Crystal; Symmetry; System; Method; Remark; Result; experimental value
In2SbBi; I-42d; -; DFT-r2SCAN; -; heat of formation -0.16 eV/atom; -
Cu2TeBr6; R-3, No. 148; under uniaxial strain of +2.4% in the [1-100] direction; rev-vdW-DF2; -; V/N 28.8 Å³ per atom; -
Cu2In3; P-3m1, No. 164; -; DFT-HSE06; without LO-TO splitting; top zone-centre optical mode 166 1/cm; -
VNb3C2P2; P3m1, No. 156; -; DFT-r2SCAN; -; lowest ω_opt(Γ) (< 0 if imaginary) 129.7 1/cm; -
Ba2SnO4; Pbam; -; SevenNet-l3i5 (machine-learned potential); without LO-TO splitting; top zone-centre optical mode 550 1/cm; -
Y2ZnSb4; P-4m2, No. 115; -; DFT-PBEsol; -; compression modulus 67 GPa; -
Y2Cu6B; Fm-3m, No. 225; -; DFT-r2SCAN; -; heat of formation 0.03 eV/atom; -
Pt5Ag; P4/mmm, No. 123; -; DFT-HSE06; -; computed VBM–CBM gap 0.00 eV; -
CdHg6Se7; R3m, No. 160; -; Stillinger-Weber (force field); without LO-TO splitting; top zone-centre optical mode 248 1/cm; -
Cd4PbS4Se; R3m, No. 160; -; optB86b-vdW; -; computed VBM–CBM gap 0.90 eV; -
Na4Ni3Pd3; Cm; -; DFT-HSE06; doubtful; heat of formation -0.04 eV/atom; -
RbBa2TaO5; Immm, No. 71; -; GW (G0W0@HSE06); -; computed Eg^dir 5.127 eV; -
Ti3Fe2Ga3; P-62m, No. 189; -; DFT-HSE06; -; lowest ω_opt(Γ) (< 0 if imaginary) 124.7 1/cm; -
Nb2O5; C2/m, No. 12; -; DFT-PBEsol; doubtful: a label or description may not fit the structure that was computed; "isotropic shear modulus μ (Hill approximation) 23.19 GPa; VRH Young's modulus 61.84 GPa"; "Nb2O5 (P2/m): shear modulus = 58.5 GPa (polycrystal, 295 K, sonic resonance); Nb2O5 (phase not stated): Young's modulus = 180 GPa (298 K)"
RbKAu2SeS; Amm2, No. 38; -; DFT (LDA); -; V/N 27.1 Å³ per atom; -
PbSe2; I4/mcm; -; DFT-PBEsol; -; V/N 26.2 Å³ per atom; -